{"compound": "Sc3AlInN5", "space_group": "Cm", "method": "r2SCAN", "volume [Å³ per atom]": 11.1}
{"compound": "rock-salt NbC", "method": "PBEsol", "remark": "doubtful", "D(E) averaged from about 0.4 eV below to about 0.4 eV above E_F [states/eV per atom]": 0.358}
{"compound": "ZnSiPAs", "space_group": "R3m", "system": "neutral As-on-P antisite, 28-atom cell, from the pure elements", "method": "revPBE+D3(BJ)", "remark": "doubtful: it includes the strain energy of another functional's geometry", "energy of formation [eV]": 0.52}
{"compound": "Li3Cd", "space_group": "Fm-3m", "method": "PBEsol", "lattice parameter along the a axis [Å]": 6.583, "density ρ [g/cm3]": 3.102, "average nearest-neighbor distance [Å]": 2.851, "minimum interatomic distance [Å]": 2.851}
{"compound": "MnP", "system": "(100) film, about 8 Å thick, with Te for the outermost P", "method": "PBE", "E_vac − E_F [eV]": 4.41}
{"compound": "1T-SnSe2", "space_group": "P-3m1", "system": "sheet, 2 layers", "method": "r2SCAN+D3(BJ)", "cleavage energy E_cl [J/m2]": 0.30}
{"compound": "MoTiN", "space_group": "P3m1, #156", "system": "(11-20) surface, 7.5 Å film", "method": "PBEsol", "E_vac − E_F [eV]": 3.54}
{"compound": "Pd3P", "space_group": "Pnma, #62", "system": "(0 1 0) surface, 7.4 Å film", "method": "r2SCAN", "D(E) averaged from about 0.2 eV below to about 0.2 eV above E_F [states/eV per atom]": 0.364}
{"compound": "NiClI", "space_group": "R3m, #160", "system": "sheet, 1 layer", "method": "LDA", "formation energy per atom [eV/atom]": -0.48}
{"compound": "ZnMg2S3", "space_group": "P-3m1, #164", "system": "(11-20) surface, 3.6 Å film", "method": "PBEsol", "calculated energy gap [eV]": 1.96}
{"compound": "zinc-blende ZnTe", "system": "(1 1 0) surface, 4.4 Å film", "method": "HSE06", "electron affinity χ [eV]": 2.78, "lab value": "ZnTe (F-43m): electron affinity 3.53 eV"}
{"compound": "NiAs-type VP", "space_group": "P63/mmc, #194", "system": "(10-10) surface, 13.6 Å film", "method": "PBE", "E_vac − E_F [eV]": 4.77}